We ran SevenNet-l3i5 (machine-learned potential) on Y$_{3}$Sc$_{2}$InN$_{6}$ [Cm] (+1% biaxial strain in the (001) plane) and found that its volume is 13.7 Å³/atom.
When Ta$_{3}$VO$_{10}$ [Pm] (+1.5% biaxial strain in the (100) plane) is calculated with r2SCAN meta-GGA, the volume is 13.6 Å³/atom.
We ran r2SCAN meta-GGA on B11 TiCu and found that its volume is 14.1 Å³/atom. As measured, TiCu (P4/nmm) has a volume of 14.22 Å³/atom (diffraction).
We ran rev-vdW-DF2 on 1T-TiTe$_{2}$ and found that its volume is 26.5 Å³/atom. Experimentally, it has a volume of 26.76 Å³/atom (diffraction).
We ran PET-MAD-S 1.6 (machine-learned potential) on ZrTiO$_{4}$ [Pmmm] (-1% uniaxial strain along [001]) and found that its volume is 11.6 Å³/atom.
When inverse spinel Zn$_{2}$SnO$_{4}$ [Imma] is calculated with DFT (PBE), the volume is 12.1 Å³/atom.
We ran MACE-MPA-0 (machine-learned potential) on TiNbO$_{4}$ [I$\bar{4}$m2] and found that its volume is 12.5 Å³/atom.
When Ti$_{2}$TaNbCo$_{8}$ [R3m] is calculated with DFT (PBE), the volume is 12.4 Å³/atom.
When ZrNb$_{2}$CN$_{2}$ [P$\bar{3}$m1] is calculated with DFT (PBE), the volume is 11.4 Å³/atom.
We ran PET-OMat-S (machine-learned potential) on Pb$_{2}$STe [P4/mmm] and found that its volume is 31.5 Å³/atom.
We ran MACE-MPA-0 (machine-learned potential) on SrTi2ZrO6 [P4/mmm] and found that its volume is 11.8 Å³/atom.
We ran GFN1-xTB (tight binding) on HfV$_{4}$C$_{3}$ [P6$_{3}$/mmc] (-1% uniaxial strain along [0001]) (remark: doubtful: it relaxed to a cell whose proportions differ from the given one's by over 8%) and found that its volume is 10.7 Å³/atom.
We ran WC on IrCoAgAl [F$\bar{4}$3m] and found that its volume is 13.8 Å³/atom.
When Si4GeSn3 [P2] is calculated with DFT (PBEsol), the volume is 25.3 Å³/atom.
We ran PBE+U on monoclinic yttrium manganese nickel oxide (YMn₆NiO₁₂) [C2/m] and found that its volume is 10.5 Å³/atom.
We ran PET-MAD-S 1.6 (machine-learned potential) on Si$_{5}$Ge$_{3}$Sn$_{2}$ [R3m] (+1.2% uniaxial strain along [0001]) and found that its volume is 23.9 Å³/atom.
When GaAlAs$_{2}$ [P3m1] (at 2 GPa) is calculated with PET-OMat-S (machine-learned potential), the volume is 23.0 Å³/atom.
We ran DFT-LDA on TaTi3Si4 [Pmmm] (+1.2% biaxial strain in the (100) plane) and found that its volume is 14.4 Å³/atom.
We ran PET-OMat-S (machine-learned potential) on Ir$_{3}$PdGeSi$_{3}$ [Pm] and found that its volume is 15.1 Å³/atom.
We ran r2SCAN meta-GGA on SnGeN$_{2}$ [Ima2] (-1.5% biaxial strain in the (001) plane) and found that its volume is 13.6 Å³/atom.
We ran DFT (PBEsol) on CsH2PO4 [P21] (-2.4% biaxial strain in the (001) plane) and found that its volume is 14.1 Å³/atom. Experiment gives unstrained CsH2PO4 (P21) a volume of 14.64 Å³/atom (diffraction).
We ran DFT-LDA on KTlTeCl6 [P42/mmc] (at 3 GPa) and found that its volume is 23.7 Å³/atom.
We ran rev-vdW-DF2 on Ge$_{2}$Mo$_{3}$C$_{3}$Sn$_{2}$ [P3m1] and found that its volume is 17.6 Å³/atom.
We ran DFT (PBEsol) on Cs$_{2}$LiInCl$_{6}$ [P4/mmm] (+3.6% uniaxial strain along [110]) and found that its volume is 28.4 Å³/atom. In experiments on unstrained Cs2LiInCl6 (R-3m), the volume is 28.02 Å³/atom (diffraction).